Calculated properties

Hf2Zr7 (P-62m) | r2SCAN meta-GGA | a: 8.735 Å | cell parameter along the c axis: 3.147 Å
Sr2Cu4Ga3Sn (P-4m2), palladium substitutional on copper (Pd_Cu) (site 3 of 3), 6.25% Pd | r2SCAN meta-GGA | a: 4.366 Å | cell parameter along the c axis: 10.29 Å | mean dopant-site bond length (CN = 5): 2.642 Å | change in cell volume per atom: 0.345 %
Sr3Ag9Zn2 (Immm) | r2SCAN meta-GGA | a: 4.663 Å | b lattice parameter: 10.06 Å | cell parameter along the c axis: 13.32 Å
La4Bi2AsN2 (C2/m) | r2SCAN meta-GGA | a: 16.43 Å | b lattice parameter: 4.225 Å | cell parameter along the c axis: 9.264 Å | calculated density: 6.332 g/cm^3 | mean nearest-neighbour (NN) spacing: 2.514 Å | conventional-cell β: 118.6 degrees
Hf4ZrS10 (C2/m) | r²SCAN+D3(BJ) | a: 13.30 Å | b lattice parameter: 3.630 Å | cell parameter along the c axis: 13.87 Å | conventional-cell β: 93.23 degrees
TmH3 (P63/mmc) | DFT (PBEsol) | a: 3.561 Å | cell parameter along the c axis: 6.403 Å [lab value: a = 3.599, c = 6.489 Å (LaF3 type (tysonite))]
TaNb2WS8 (Pmm2) | r²SCAN+rVV10 | a: 3.292 Å | b lattice parameter: 12.32 Å | cell parameter along the c axis: 5.721 Å
Ca5MgGa2 (Fmmm) | r2SCAN meta-GGA | a: 11.52 Å | b lattice parameter: 11.52 Å | cell parameter along the c axis: 15.29 Å
IrO2 (iridium(IV) oxide) (Pa-3), selenium substitutional on oxygen (Se_O), 1 in 16 | r2SCAN meta-GGA | a: 4.973 Å | mean dopant-site bond length (CN = 3): 2.174 Å | change in cell volume per atom: 5.586 %
LiCd2GaS4 (I-42m) | r2SCAN meta-GGA | a: 5.749 Å | cell parameter along the c axis: 11.01 Å
TaTi3Mo2 (P4/mmm) | r2SCAN meta-GGA | a: 3.197 Å | cell parameter along the c axis: 9.765 Å | calculated density: 8.595 g/cm^3 | mean nearest-neighbour (NN) spacing: 2.738 Å | mean bond length at the Ti site for 8-fold coordination: 2.821 Å
CaZn2Si2 (I4/mmm) | r2SCAN meta-GGA | a: 4.200 Å | cell parameter along the c axis: 10.14 Å [lab value: a = 4.17, c = 10.58 Å]